First-principles data

Q: What does PBEsol give for Ba3Sr5Sn16 (Pm, #6)?
A: The average volume per atom is 31.6 Å³ per atom.

Task: estimate the r2SCAN result for LuIn4GaN6 (C2/m).
Answer: average volume per atom 12.3 Å³ per atom

Task: estimate the r2SCAN+rVV10 result for YSi2 (P6/mmm) (+2.4% uniaxial strain along [1-100]).
Answer: average volume per atom 18.9 Å³ per atom
Experiment gives unstrained YSi2 (P6/mmm) a volume of 17.53 Å³/atom (diffraction).

Task: estimate the r2SCAN+rVV10 result for MgMnPt2 (Cmmm, #65).
Answer: average volume per atom 15.1 Å³ per atom

Q: What does r2SCAN give for MgCd2WO6 (R3)?
A: The average volume per atom is 11.6 Å³ per atom.

Q: What does optB88-vdW give for cubic perovskite barium zirconate (ε_[001] = -1%, uniaxial)?
A: The average volume per atom is 15.1 Å³ per atom.
In the lab, unstrained BaZrO3 (Pm-3m) shows a volume of 14.73 Å³/atom (diffraction).

Q: What does OFR2 give for InAl6Sb3As4 (C2/m, #12)?
A: The average volume per atom is 20.9 Å³ per atom.

Task: estimate the PBEsol result for SrAu2Zn2 (Fmmm, #69).
Answer: average volume per atom 20.8 Å³ per atom

Q: What does r2SCAN+D3(BJ)-ATM give for SrGaAlTe4 (P4/nbm, #125)?
A: The average volume per atom is 32.8 Å³ per atom.

Q: What does PBEsol give for KRuO3 (P4/mmm, #123)?
A: The average volume per atom is 11.5 Å³ per atom.

Q: What does HISS give for Lu2AsBi (R-3m)?
A: The average volume per atom is 26.3 Å³ per atom.

Q: What does PET-OMat-S (machine-learned potential) give for L12 Pd3Sn (+2.4% biaxial strain parallel to (001))?
A: The average volume per atom is 16.8 Å³ per atom.
In the lab, unstrained Pd3Sn (Pm-3m) shows a volume of 15.61 Å³/atom (diffraction).

Task: estimate the PET-OMat-S (machine-learned potential) result for indium(I) sulfide (Cmcm, #63) (-4.5% biaxial strain parallel to (001)).
Answer: average volume per atom 24.2 Å³ per atom

Task: estimate the r2SCAN result for Ta3AlC2 MAX phase.
Answer: average volume per atom 13.2 Å³ per atom
In the lab, Ta3AlC2 (P63/mmc) shows a volume of 13.18 Å³/atom (293 K, diffraction).

Task: estimate the PBEsol result for RbLaSnBr6 (P312, #149).
Answer: average volume per atom 40.7 Å³ per atom

Q: What does r2SCAN+SOC give for Cd2AuAg (Fm-3m)?
A: The average volume per atom is 18.6 Å³ per atom.
Experiment gives it a volume of 18.35 Å³/atom (diffraction).

Q: What does PET-OMAD-S (machine-learned potential) give for BaMgSe2 (P4/mmm)?
A: The average volume per atom is 29.3 Å³ per atom.

Task: estimate the PET-OMat-S (machine-learned potential) result for stannite Cu2HgSiTe4 (I-42m, #121).
Answer: average volume per atom 28.8 Å³ per atom

Q: What does HSE06+D3(BJ) give for SbAs5P6 (P31m, #157) (remark: doubtful: it relaxed to a cell whose proportions differ from the given one's by over 8%)?
A: The average volume per atom is 20.9 Å³ per atom.

Task: estimate the MACE-MPA-0 (machine-learned potential) result for Ag2HgGeS2Te2 (C2).
Answer: average volume per atom 28.3 Å³ per atom

Q: What does r2SCAN give for Al4SbP3 (Amm2, #38)?
A: The average volume per atom is 22.5 Å³ per atom.

Q: What does N12 give for TiMo7 (P4/mmm, #123) (-2% biaxial strain parallel to (001))?
A: The average volume per atom is 15.0 Å³ per atom.

Task: estimate the BEEF-vdW result for HfZrZn (P6_3/mmc, #194).
Answer: average volume per atom 19.9 Å³ per atom

Task: estimate the PBEsol result for Ti3Ir2Ga3 (P-62m).
Answer: average volume per atom 15.5 Å³ per atom